When WMo5 in C2/m is calculated with DFT (PBEsol), the cell volume per atom is 15 A^3/atom. When trigonal Zn$_3$HgSe$_2$Te$_2$ in P3m1, trigonal is calculated with Stillinger-Weber (force field), the cell volume per atom is 27 A^3/atom. We ran PET-MAD-S 1.6 (machine-learned potential) on tetragonal Al$_3$Ga$_2$Sb$_5$ in I$\bar{4}$m2, tetragonal and found that its cell volume per atom is 29 A^3/atom. When tetragonal HgCdSe$_2$ in P$\bar{4}$m2, tetragonal (under an applied pressure of 8 GPa) is calculated with DFT (PBEsol), the cell volume per atom is 25 A^3/atom. When rhombohedral Al$_5$P$_3$As$_2$ in R3m, rhombohedral ((0001) in-plane biaxial strain of +2.4%) is calculated with DFT (PBEsol), the cell volume per atom is 22 A^3/atom. When orthorhombic CdZnMg$_3$ in Imm2, orthorhombic is calculated with HSEsol, the cell volume per atom is 21 A^3/atom. We ran DFT (PBEsol) on trigonal Pd$_2$ZrO$_6$ in P$\bar{3}$1m, trigonal (+0.5% [1$\bar{1}$00] uniaxial strain) and found that its cell volume per atom is 11 A^3/atom. We ran DFT (PBEsol) on wurtzite InAs in P63mc (+1% uniaxial strain along [11-20]) and found that its cell volume per atom is 28 A^3/atom. Measurements on unstrained InAs (F-43m) find a volume of 27.79 Å³/atom (diffraction). We ran DFT-LDA on tetragonal GaLiS$_2$ in I$\bar{4}$2d, tetragonal and found that its cell volume per atom is 19 A^3/atom. Experiment gives GaLiS2 (Pna21) a volume of 20.01 Å³/atom (diffraction). When rhombohedral Mg$_6$SeTe$_5$ in R3, rhombohedral is calculated with HSE06 hybrid DFT, the cell volume per atom is 32 A^3/atom. We ran HSE06 hybrid DFT on tetragonal AgRb$_5$O$_2$Te in P4/mmm, tetragonal and found that its cell volume per atom is 34 A^3/atom. We ran r2SCAN+D3(BJ) on monoclinic BeAt$_2$ in C2/c, monoclinic and found that its cell volume per atom is 37 A^3/atom.